Simulation summary

formula & space group & system & method & remark & result & experiment \\
\hline
GaAlPSb & No. 8 & at a (10-10) biaxial strain of -1.5%, indices referred to the ordered structure's axes & DFT (LDA) & - & calculated widest band gap in the vicinity of the Fermi level 0.202 eV; calculated energy separation between the highest filled and lowest empty states 0.202 eV & - \\
GaAlN2 & No. 156 & - & B3LYP & - & calculated widest band gap in the vicinity of the Fermi level 4.693 eV; calculated energy separation between the highest filled and lowest empty states 4.693 eV & - \\
GaAl3N4 & No. 156 & indium at the gallium position (InGa), 1 of 4 replaced & HSE03 & - & calculated widest band gap in the vicinity of the Fermi level 3.867 eV; calculated energy separation between the highest filled and lowest empty states 3.867 eV & GaAl3N4 (alloy, P63mc): band gap 5.2 eV (film, doped, 295 K, photoluminescence) \\
Ge3SiO8 & No. 5 & neutral vacant germanium site (VGe) (site 2 of 2), 24 atoms per supercell & DFT-HSE06 & doubtful & calculated widest band gap in the vicinity of the Fermi level 2.574 eV & - \\
In3Al6CN8 & No. 1 & two solute atoms near each other & DFT-HSE06 & - & calculated widest band gap in the vicinity of the Fermi level 2.041 eV; calculated energy separation between the highest filled and lowest empty states 2.041 eV & - \\
Al2GaAs3 & No. 9 & neutral aluminum-on-gallium antisite (AlGa), 36 atoms per supercell & HSE06@PBE & - & calculated widest band gap in the vicinity of the Fermi level 2.083 eV; calculated energy separation between the highest filled and lowest empty states 2.083 eV & - \\
Sn3Ge3N8 & No. 166 & aluminum at the germanium position (AlGe) (4-fold site), 1 of 6 replaced & DFT-PBEsol & doubtful & calculated widest band gap in the vicinity of the Fermi level 0.536 eV & - \\
CaMgAsI & No. 25 & sulfur at the arsenic position (SAs), 1 of 8 replaced & PBEsol+D3 & - & calculated widest band gap in the vicinity of the Fermi level 1.029 eV; calculated energy separation between the highest filled and lowest empty states 0.000 eV & - \\
4H-silicon carbide & - & antimony at the silicon position (SbSi) (site 2 of 2), 1 of 16 replaced & PBE+rVV10L & - & calculated widest band gap in the vicinity of the Fermi level 1.972 eV; calculated energy separation between the highest filled and lowest empty states 0.000 eV & undoped SiC (4H, P63mc): band gap 3.26 eV (indirect) \\
CuPt-type InGaAs2 & - & - & mBJ & - & calculated widest band gap in the vicinity of the Fermi level 0.618 eV; calculated energy separation between the highest filled and lowest empty states 0.618 eV & Ga0.5In0.5As (alloy, F-43m): band gap 0.81 eV \\
MgCd2Te3 & No. 44 & - & vdW-DF-cx & - & calculated widest band gap in the vicinity of the Fermi level 1.361 eV; calculated energy separation between the highest filled and lowest empty states 1.361 eV & - \\
Al4PAs3 & Amm2 & Sb substituting for As (site 2 of 2), 1 in 12 & DFT-PBEsol & - & calculated widest band gap in the vicinity of the Fermi level 1.106 eV; calculated energy separation between the highest filled and lowest empty states 1.106 eV & - \\
MgZnO2 & No. 156 & manganese at the zinc position (MnZn) (site 3 of 3), dopant: Mn, 11.1% & DFT (LDA) & - & calculated widest band gap in the vicinity of the Fermi level 0.731 eV; calculated energy separation between the highest filled and lowest empty states 0.114 eV & Mg0.5Zn0.5O (alloy): band gap 4.5 eV (film) \\
WMoS3Te & No. 156 & - & B3LYP & - & calculated widest band gap in the vicinity of the Fermi level 1.460 eV; calculated energy separation between the highest filled and lowest empty states 1.460 eV & - \\
GaAl2N3 & No. 156 & scandium at the aluminum position (ScAl) (site 3 of 4), 1 of 16 replaced & DFT-PBEsol & - & calculated widest band gap in the vicinity of the Fermi level 3.066 eV; calculated energy separation between the highest filled and lowest empty states 3.066 eV & GaAl2N3 (alloy, P63mc): band gap 4.87 eV (film, optical transmittance and reflectance) \\
yttrium(III) selenide & - & isolated sheet & HSE06@PBE & - & calculated widest band gap in the vicinity of the Fermi level 3.123 eV; calculated energy separation between the highest filled and lowest empty states 3.123 eV & - \\
zinc-blende GaAs & F-43m & - & HSE06@PBE & - & calculated widest band gap in the vicinity of the Fermi level 1.109 eV; calculated energy separation between the highest filled and lowest empty states 1.109 eV & band gap 1.43 eV (bulk) \\
Sc2In3AlN6 & No. 156 & - & DFT-r2SCAN & - & calculated widest band gap in the vicinity of the Fermi level 1.430 eV; calculated energy separation between the highest filled and lowest empty states 1.430 eV & - \\
cubic aluminum nitride & No. 216 & scandium at the aluminum position (ScAl), 1 of 27 replaced & HSE06+D3(BJ) & - & calculated widest band gap in the vicinity of the Fermi level 4.531 eV; calculated energy separation between the highest filled and lowest empty states 4.531 eV & undoped AlN (zinc blende, F-43m): band gap 5.34 eV (indirect) \\
CdPbSSe & No. 160 & neutral sulfur-on-lead antisite (SPb), 28 atoms per supercell & DFT-PBEsol & - & calculated widest band gap in the vicinity of the Fermi level 0.580 eV; calculated energy separation between the highest filled and lowest empty states 0.580 eV & - \\
Pb3SnTi2O9 & No. 1 & neutral vacant oxygen site (VO) (site 2 of 6), 45 atoms per supercell & HSEsol & - & calculated widest band gap in the vicinity of the Fermi level 3.063 eV; calculated energy separation between the highest filled and lowest empty states 3.063 eV & - \\
Na2HPO4 & P21 & Cl substituting for O (site 4 of 4), 1 in 16 & HSE06@PBE & - & calculated widest band gap in the vicinity of the Fermi level 2.051 eV; calculated energy separation between the highest filled and lowest empty states 2.011 eV; net spin magnetization integrated over the cell 1 μ_B; largest local magnetic moment (spin contribution) 0.246 μ_B & - \\
GeSi2N4 & No. 6 & neutral vacant nitrogen site (VN) (site 2 of 8), 28 atoms per supercell & DFT-HSE06 & - & calculated widest band gap in the vicinity of the Fermi level 1.658 eV; calculated energy separation between the highest filled and lowest empty states 1.129 eV; net spin magnetization integrated over the cell 1 μ_B; largest local magnetic moment (spin contribution) 0.203 μ_B & - \\
lithium chloride & No. 71 & +1.5% biaxial strain in the (110) plane & MS2 & - & calculated widest band gap in the vicinity of the Fermi level 7.221 eV; calculated energy separation between the highest filled and lowest empty states 7.221 eV & unstrained LiCl (Fm-3m): band gap 9.5 eV (approximate, exciton absorption not clearly separated, optical absorption) \\
naquite (iron monosilicide) & - & - & r2SCAN+rVV10 & - & calculated widest band gap in the vicinity of the Fermi level 0.327 eV; calculated energy separation between the highest filled and lowest empty states 0.327 eV & band gap 0.06 eV (ε, B20) \\
ScInN2 & No. 166 & biaxially strained by -2% in the (0001) plane ({111} in cubic notation) & DFT-HSE06 & - & calculated widest band gap in the vicinity of the Fermi level 2.933 eV; calculated energy separation between the highest filled and lowest empty states 2.933 eV & - \\
YScTa2O8 & No. 3 & - & HSE06+D3(BJ) & - & calculated widest band gap in the vicinity of the Fermi level 5.896 eV; calculated energy separation between the highest filled and lowest empty states 5.896 eV & - \\
MgCd2S2Se & No. 8 & bromine at the sulfur position (BrS) (next to 3 Cd and 1 Mg), -2.4% biaxial strain in the (11-20) plane (indexed on the ordered cell), 1 in 8 & DFT-PBEsol & - & calculated widest band gap in the vicinity of the Fermi level 0.817 eV; calculated energy separation between the highest filled and lowest empty states 0.000 eV & - \\
MgZn7O8 & Amm2 & N substituting for O (site 3 of 5), 4.17% N & DFT-HSE06 & - & calculated widest band gap in the vicinity of the Fermi level 1.201 eV; calculated energy separation between the highest filled and lowest empty states 1.069 eV; net spin magnetization integrated over the cell 1 μ_B; largest local magnetic moment (spin contribution) 0.455 μ_B & - \\
Ge2SSe & No. 8 & - & DFT-PBE & - & calculated widest band gap in the vicinity of the Fermi level 0.260 eV; calculated energy separation between the highest filled and lowest empty states 0.260 eV & Ge2SSe (alloy, Pnma): band gap 1.28 eV (optical absorption) \\
w-boron nitride & - & carbon at the nitrogen position (CN), -0.75% (0001) epitaxial strain, dopant fraction 1/18 & HSE03 & - & calculated widest band gap in the vicinity of the Fermi level 5.290 eV; calculated energy separation between the highest filled and lowest empty states 0.000 eV & undoped BN (hexagonal, P63/mmc): band gap 6.0 eV (direct) \\
nitratine (NaNO3) & R-3c & - & mBJ & - & calculated widest band gap in the vicinity of the Fermi level 5.276 eV; calculated energy separation between the highest filled and lowest empty states 5.276 eV & - \\